Sn2CuO3 (space group Cmm2) by optB86b-vdW -> density of states within about 0.4 eV of the Fermi level 0.273 states/eV per atom
CuSO4 (space group Pmn2_1, no. 31) by PW91 -> density of states within about 0.4 eV of the Fermi level 0.367 states/eV per atom
Re4SSe5Te2 (space group Pm) by r2SCAN+rVV10 -> density of states within about 0.4 eV of the Fermi level 0.267 states/eV per atom
fct PtCo, spins ferromagnetic by DFT-PBEsol -> density of states within about 0.4 eV of the Fermi level 1.184 states/eV per atom, spin polarisation near the Fermi level -53.66 %, largest spin moment on one atom 1.811 μB; vs lab value: PtCo (P4/mmm): ordered moment 1.7 μB (for Co, on a powder)
Sn4AuPd6Ag (space group P-3m1, no. 164), at 6 GPa by DFT (r2SCAN) (remark: doubtful) -> density of states within about 0.4 eV of the Fermi level 0.302 states/eV per atom
Co3Ir2Si10 (space group R-3m), -2.4% biaxial strain in the (010) plane, other dimensions held by DFT-PBEsol -> density of states within about 0.4 eV of the Fermi level 0.308 states/eV per atom, energy relative to the unstrained cell 22.12 meV/atom, mean in-plane stress, positive in tension -11.66 GPa
Sn3CuAu2 (space group Cmc2_1, no. 36), -1% biaxial strain in the (001) plane by DFT-PBE -> density of states within about 0.4 eV of the Fermi level 0.370 states/eV per atom, mean in-plane stress, positive in tension -1.434 GPa
VLiCl4 (space group I4_1md, no. 109) by DFT-PBEsol (remark: doubtful) -> density of states within about 0.4 eV of the Fermi level 0.515 states/eV per atom, spin polarisation near the Fermi level 99.99 %